According to PET-MAD-S 1.6+D3(BJ) (machine-learned potential), Y$_{4}$Se$_{3}$SCl$_{4}$ (No. 42) ([100], [001] shear strain component = +1.5%) (remark: without LO-TO splitting) has an ω$_{max}$(Γ) of 276 cm⁻¹. At the DFT (PBEsol) level, AlRu$_{3}$Ti$_{4}$ (No. 123) (remark: without LO-TO splitting) shows an ω$_{max}$(Γ) of 343 cm⁻¹. Experiment gives NO2 (Im-3) a highest zone-centre phonon of 1724 cm⁻¹ (Raman). At the rVV10 level, alpha-nitrogen(IV) oxide (remark: without LO-TO splitting) shows an ω$_{max}$(Γ) of 1683 cm⁻¹. At the r2SCAN+rVV10 level, Nb2 Re1 S2 Se4 (P3m1) (remark: without LO-TO splitting) shows an ω$_{max}$(Γ) of 377 cm⁻¹. According to hybrid DFT (HSE06), ZrIrGe (P-6m2) (remark: without LO-TO splitting) has an ω$_{max}$(Γ) of 243 cm⁻¹. According to r2SCAN+D3(BJ), TaReS3Te (P3m1) (remark: without LO-TO splitting) has an ω$_{max}$(Γ) of 395 cm⁻¹. At the SOGGA11 level, NiCr (No. 123) (remark: without LO-TO splitting) shows an ω$_{max}$(Γ) of 264 cm⁻¹. According to PET-MAD-S 1.6 (machine-learned potential), PtPdB$_{2}$ (No. 119) (external pressure of 4.5 GPa) (remark: without LO-TO splitting) has an ω$_{max}$(Γ) of 934 cm⁻¹. At the DFT (PBEsol) level, HgZnC$_{4}$N$_{4}$Se$_{3}$S (No. 1) (remark: without LO-TO splitting) shows an ω$_{max}$(Γ) of 2168 cm⁻¹. At the DFT (r2SCAN) level, Rb2NaCaF6 (Fm-3m) (P = 9 GPa) (remark: without LO-TO splitting) shows an ω$_{max}$(Γ) of 536 cm⁻¹. At the DFT (PBEsol) level, Fe3Ge (Pm-3m) (+1.6% biaxial strain in the (001) plane, other dimensions held) (remark: without LO-TO splitting) shows an ω$_{max}$(Γ) of 269 cm⁻¹. According to DFT (PBEsol), CaLaZnTaO6 (Cm) (remark: without LO-TO splitting) has an ω$_{max}$(Γ) of 774 cm⁻¹. At the DFT (PBEsol) level, GaCoFe$_{2}$ (No. 216) (remark: without LO-TO splitting) shows an ω$_{max}$(Γ) of 272 cm⁻¹. According to DFT (PBEsol), V$_{4}$SiSe$_{8}$ (No. 216) (remark: without LO-TO splitting) has an ω$_{max}$(Γ) of 377 cm⁻¹. At the PET-OMAD-S (machine-learned potential) level, AuTa$_{4}$ (No. 69) ((010)-plane biaxial strain: -2%) (remark: without LO-TO splitting) shows an ω$_{max}$(Γ) of 171 cm⁻¹. At the DFT (PBEsol) level, GaIn$_{3}$P$_{2}$Sb$_{2}$ (No. 160) (remark: without LO-TO splitting) shows an ω$_{max}$(Γ) of 335 cm⁻¹.